First-principles data

Q: What does r2SCAN give for BaMgO2 (P3121)?
A: The static dielectric constant ε0 is 12.2.

Q: What does PBEsol give for CdBaOS (P6_3mc)?
A: The static dielectric constant ε0 is 11.5.

Q: What does r2SCAN give for quartz-type germanium dioxide (-3% equibiaxial strain in (0001))?
A: The static dielectric constant ε0 is 6.1.
In the lab, unstrained GeO2 (P42/mnm) shows a static permittivity of 14.5 (single crystal, in the basal plane, infrared reflectance).

Q: What does PBEsol give for PbSr3Se4 (P4/mmm) (remark: doubtful)?
A: The static dielectric constant ε0 is 38.1.